We ran r²SCAN on cubic Zr3TaC4 (Pm-3m) and found that its shear modulus is 197 GPa and its Young's modulus E is 471 GPa.
We ran HSE06 on monoclinic LiHoO2 (P21/c) (remark: 4f levels left out) and found that its theoretical lowest direct bandgap is 5.71 eV.
When triclinic Mg4Fe8(PO4)(SO4)7F8 (P1) is calculated with r2SCAN+U, the heat of formation is -2.1 eV/atom.
When BaBr2 (P-3m1) is calculated with r2SCAN+rVV10, the incompressibility is 13 GPa. Experimentally, BaBr2 (Pnma) has a bulk modulus of 38.6 GPa.
When Ag2BeGeSe4 (I-4) is calculated with derived from a search for surface states (r2SCAN) (remark: may differ on a face or cut of like energy; a learned potential puts a cut that couldn't be used 0.08 J/m² lower), the surface-to-bulk band gap ratio (semilocal DFT) is 61 %.
We ran r²SCAN on tetragonal CoNiPt2 (P4/mmm) and found that its maximum on-site magnetic moment is 2.22 μ_B, its spontaneous magnetization is 0.83 T, its magnitude of the spin polarization at the Fermi level is 59 % and its energy of the lowest non-ferromagnetic order relative to the ferromagnetic state is 45 meV per magnetic atom.
We ran r²SCAN on rhombohedral Zr8Pb5C6 (R3m) and found that its volume is 18 Å³ per atom.
When monoclinic BaSr3Be4F16 (Pm) is calculated with HSE06, the theoretical lowest direct bandgap is 9.85 eV.
When monoclinic Ni45IrTe32 (Pm) is calculated with r²SCAN, the volume is 18 Å³ per atom.
When rhombohedral TaN (R-3m) is calculated with r²SCAN, the volume is 11 Å³ per atom. As measured, TaN (P6/mmm) has a volume of 11.31 Å³/atom (diffraction).
When orthorhombic RbCu2PaS4 (Cmcm) is calculated with r²SCAN, the incompressibility is 32 GPa.
When tetragonal ordered Zr0.0625Ti0.9375O2 (I-4m2) is calculated with r²SCAN, the calculated density is 3.95 g cm⁻³, the energy relative to the most stable decomposition products is 10 meV/atom and the E_coh is 6.82 eV/atom.
When ScHf3C3 (P2/m) is calculated with r2SCAN+rVV10, the volume is 14 Å³ per atom.
When rhombohedral Tl5Nb4Se8 (R3m) is calculated with r2SCAN+rVV10, the magnetization M is 0.0 μ_B/atom.
We ran r²SCAN on a Cu interstitial defect (Cu(i)) in triclinic Cr2Zr2TiO12 (P-1) and found that its Cu–host binding energy for a single guest atom is -0.20 eV, its change in cell volume induced by one extra copper atom is -1.5 Å^3 and its change in total magnetic moment of the cell on adding one Cu atom is 1 μ_B.
When a He interstitial defect (He(i)) in orthorhombic Ta2WO8 (Cmm2) is calculated with r²SCAN, the He–host binding energy for a single guest atom is -0.56 eV, the change in cell volume induced by one extra helium atom is 0.8 Å^3 and the change in total magnetic moment of the cell on adding one He atom is 0.00 μ_B.
We ran r²SCAN on the hexagonal Ca2IrSi3(10-12) surface (P6/mmm) and found that its E_surf is 1.2 J/m2.
When rhombohedral Tl4MnRu3O14 (R-3m) is calculated with HSE06, the theoretical E_gap is 0.8 eV.
We ran HSE06 on tetragonal CuZnTiO4 (P4122) and found that its theoretical lowest direct bandgap is 3.65 eV, its calculated density is 5.31 g cm⁻³ and its energy relative to the most stable decomposition products is 28 meV/atom.
We ran r2SCAN0 on Sr16Hf15TeO48 (P1) and found that its volume is 14 Å³ per atom.
We ran r2SCAN+rVV10 on the monoclinic In6Se7(101) surface (P21/m) and found that its E_surf is 0.4 J/m2.
We ran r2SCAN+rVV10 on Ba5B3N6 (Im-3m) and found that its magnetization M is 0.1 μ_B/atom.
We ran r2SCAN+rVV10 on the orthorhombic NiIrGe2(110) surface (Pmc21) (spin-paired calculation) and found that its electron work function is 4.7 eV.
We ran r2SCAN+rVV10 on monoclinic SrY2Al2Ge2Te3 (Cm) and found that its calculated density is 4.94 g cm⁻³, its energy relative to the most stable decomposition products is 60 meV/atom and its E_coh is 4.45 eV/atom.
We ran r²SCAN on the (0001) surface of BaPtSb (P63/mmc) and found that its electron work function is 1.4 eV.
We ran r²SCAN on TaRh3Pt4 (P4/mmm) (no spin) and found that its heat of formation is -0.2 eV/atom.
We ran r²SCAN on orthorhombic TaNiPd4Au4 (Cmmm) and found that its shear modulus is 44 GPa and its Young's modulus E is 122 GPa.
When Lu4Sn3O12 (P-1) is calculated with r²SCAN, the incompressibility is 179 GPa.
We ran r²SCAN on the trigonal KNa11Rh6F36(01-12) surface (P321) and found that its E_surf is 0.3 J/m2.
When CuAlBr4 (P-42c) is calculated with HSE06, the theoretical lowest direct bandgap is 4.11 eV and the bandgap calculated with spin–orbit coupling (SOC) is 3.98 eV. In experiments on it, the optical gap is 4.39 eV (powder, diffuse reflectance onset).
We ran r²SCAN on KBaYH6 (F-43m) and found that its theoretical E_gap is 2.6 eV.
When orthorhombic CdSnAs4 (Pnma) is calculated with r2SCAN+rVV10, the volume is 27 Å³ per atom.